Calculated properties

crystal  symmetry  system  theory  remark  result  measured
ZnAl2O4 spinel  Fd-3m  -0.75% uniaxial strain along [111]  GGA-PBEsol  without LO-TO splitting  top optical phonon 755 cm-1  unstrained ZnAl2O4 (Fd-3m): highest zone-centre phonon 758 cm⁻¹ (single crystal, Raman)
GaAl3BAs5  R3m  -1.5% biaxial strain in the (0001) plane  RS-DDH  -  calculated smallest direct gap 0.874 eV  -
Ti$_{2}$N$_{2}$O  I4/mmm  -  WC  -  lowest optical phonon at the zone centre (negative if imaginary) 194.2 cm⁻¹  -
Ti3Au2NiGaAl2  Amm2  -  BLYP  -  density of states within about 0.2 eV of the Fermi level 0.798 states/eV per atom  -
CO2  R-3c  -  r2SCAN+D3(BJ)  without LO-TO splitting  top optical phonon 2409 cm-1  CO2 (alpha-CO2 (cubic), Pa-3): highest zone-centre phonon 2344 cm⁻¹ (film, 65 K, infrared transmission spectroscopy)
Ca$_{3}$In$_{2}$Ga  Cmmm  -  GGA-PBEsol  without LO-TO splitting  top optical phonon 197 cm-1  -
InGa$_{2}$AlSb$_{4}$  C2/m  -  vdW-DF-C09  -  volume 25 Å³/atom  -
AlNiCu2  Pmm2  -  GGA-PBEsol  -  Poisson's ratio (Hill average) 0.344; longitudinal speed of sound in a polycrystal 5.665 km/s; transverse speed of sound in a polycrystal 2.763 km/s; elastic Debye temperature 408.0 K  -
zincblende MgTe  -  +6.75% shear strain between [001] and [110]  r2SCAN50  -  calculated smallest direct gap 5.245 eV  unstrained MgTe (F-43m): band gap 3.5 eV (quoted in the Experimental column of Table 1)
B20 PtAl  P2$_{1}$3  +3.6% uniaxial strain along [111]  TPSS  -  volume 15 Å³/atom  -
CsInH$_{4}$  F$\bar{4}$3m  -  SCAN0  -  volume 22 Å³/atom  -
Y$_{2}$PdAg  P4/mmm  -1% biaxial strain in the (110) plane  r2SCAN meta-GGA  -  lattice constant a 3.547 Å; lattice constant c 7.119 Å; density 7.269 g/cm³; mean distance to the nearest neighbour 3.030 Å; shortest distance from Ag to its first shell of neighbours 3.108 Å; longest distance from Ag to its first shell of neighbours 3.560 Å  -
MgHg$_{2}$ZnTe$_{4}$  P3m1  on the lattice of CdHg2ZnTe4  HSE06 hybrid DFT  -  calculated band gap 0.8 eV  -
WAu$_{3}$  P4/nmm  -  GGA-PBEsol  -  density of states within about 0.2 eV of the Fermi level 0.560 states/eV per atom  -
Sc$_{2}$InGaN$_{4}$  Amm2  -  GGA-PBEsol  -  mean electronic relative permittivity 6.823; long-wavelength refractive index (mean over directions) 2.612  -
ZrZn2Ga  I4/mmm  -  GGA-PBEsol  -  lowest optical phonon at the zone centre (negative if imaginary) 53.53 cm⁻¹  -
AgPbSeF  P4/nmm  -1% biaxial strain in the (001) plane  N12  -  static permittivity 73  -
Föppl-structure LiO  -  -1% uniaxial strain along [11-20]  PET-OMAD-S+D3(BJ) (machine-learned potential)  -  volume 8 Å³/atom  unstrained LiO (P63/mmc): volume 8.47 Å³/atom (diffraction)
Nb4TaCN4  P-6m2  -  PET-OMat-S (machine-learned potential)  without LO-TO splitting  top optical phonon 672 cm-1  -
Ir$_{2}$Si$_{3}$  P$\bar{3}$m1  on the lattice of Co2Si3  HSEsol  -  density of states within about 0.2 eV of the Fermi level 0.134 states/eV per atom  -
Sc$_{2}$AlN$_{3}$  I4/mmm  -  GW (G0W0 from r2SCAN)  -  calculated band gap 1.4 eV  -
Pb$_{2}$Sn$_{2}$S$_{3}$Te  Cm  -  MACE-MPA-0 (machine-learned potential)  -  volume 29 Å³/atom  -
Ca$_{3}$MgCu$_{2}$  P4/mmm  +1% biaxial strain in the (100) plane  r2SCAN meta-GGA  -  lowest optical phonon at the zone centre (negative if imaginary) 68.15 cm⁻¹  -
CoV  Pm$\bar{3}$m  -  DFT-LDA  -  volume 11 Å³/atom  -
MgV2Ga4  I4/mmm  -  PET-OMAD-S (machine-learned potential)  -  lowest optical phonon at the zone centre (negative if imaginary) 115.1 cm⁻¹  -
Pb$_{3}$SnSe$_{4}$  R$\bar{3}$m  -  HSE06 hybrid DFT  -  calculated band gap 0.5 eV  -
BeSnPAs  I2$_{1}$2$_{1}$2$_{1}$  -  TPSS  -  mean electron mass 0.32 m_e  -
VBiTe  Pmn21  -  r2SCAN meta-GGA  not the ground state  energy of formation -0.2 eV/atom  -
Cs$_{2}$HfF$_{6}$  Fm$\bar{3}$m  -  PET-MAD-S 1.6 (machine-learned potential)  -  longitudinal speed of sound in a polycrystal 2.364 km/s; transverse speed of sound in a polycrystal 1.193 km/s; elastic Debye temperature 143.8 K  -
Mn$_{2}$CoZn  P4mm  at 5 GPa  HSE06 hybrid DFT  doubtful: it relaxed to a cell whose proportions differ from the given one's by over 8%  lowest optical phonon at the zone centre (negative if imaginary) 158.3 cm⁻¹  -
Ag$_{3}$PS$_{4}$  P$\bar{4}$3m  -  r2SCAN-L  -  calculated band gap 0.3 eV  Ag3PS4 (Pmn21): optical gap 2.43 eV (at room temperature, by diffuse reflectance)
Ga$_{2}$AlN$_{3}$  C222$_{1}$  -  r2SCAN meta-GGA  -  lowest optical phonon at the zone centre (negative if imaginary) 185.6 cm⁻¹; mean lattice thermal conductivity at 300 K 99.77 W/(m K); mean lattice thermal conductivity at 300 K with a single isotope of each element 106.5 W/(m K)  -